{"compound": "cubic WCoSi", "space_group": "F-43m", "method": "WC", "electronic density of states near the Fermi level (within about 0.2 eV) [states/eV per atom]": 1.411, "mean magnitude of the group velocity on the Fermi surface [10⁵ m/s]": 2.225}
{"compound": "tetragonal Ta3Ti3In2", "space_group": "I4mm", "method": "hybrid DFT (HSE06)", "E_form [eV per atom]": -0.15}
{"compound": "tetragonal Y3CuO", "space_group": "P4/mbm", "method": "DFT (PBEsol)", "atomic volume [Å3/atom]": 19.7}
{"compound": "cubic Ba2MnMoO6", "space_group": "Fm-3m", "system": "10 GPa", "measured": "Ba2MnMoO6 (Fm-3m) at ambient pressure: volume 13.69 Å³/atom (diffraction)", "method": "DFT (r2SCAN)", "atomic volume [Å3/atom]": 12.8}
{"compound": "trigonal Ga4B2As5Sb", "space_group": "P3m1", "method": "DFT (PBEsol)", "bulk modulus [GPa]": 77}
{"compound": "tetragonal Mg2CdZn2Se5", "space_group": "I-4m2", "method": "SevenNet-0 (machine-learned potential)", "atomic volume [Å3/atom]": 26.2}
{"compound": "cubic NbCu7", "space_group": "Fm-3m", "method": "hybrid DFT (HSE06)", "electronic density of states near the Fermi level (within about 0.2 eV) [states/eV per atom]": 0.286, "degree of spin polarisation around EF [%]": -2.04, "largest local magnetic moment (spin contribution) [μB]": 1.509}
{"compound": "rhombohedral YSc4N5", "space_group": "R-3m", "method": "PET-OMat-S (machine-learned potential)", "atomic volume [Å3/atom]": 12.2}
{"compound": "VPt3Zn2", "space_group": "P4/mmm", "system": "+0.8% biaxial strain in the (001) plane", "method": "DFT (PBEsol)", "electronic density of states near the Fermi level (within about 0.2 eV) [states/eV per atom]": 0.526, "elastic strain energy [meV atom⁻¹]": 1.648, "mean biaxial stress (tension positive) [GPa]": 2.235}
{"compound": "1T-Sc2CCl2", "space_group": "P-3m1", "method": "LDA+U", "CBM effective mass [m0]": 0.45}
{"compound": "TaP", "space_group": "I41md", "system": "-1% uniaxial strain along [001]", "method": "SCAN+rVV10", "atomic volume [Å3/atom]": 15.4}
{"compound": "Hf4AuGeC2", "space_group": "P-6m2", "system": "+1.5% biaxial strain in the (0001) plane", "method": "DFT (r2SCAN)", "atomic volume [Å3/atom]": 16.4}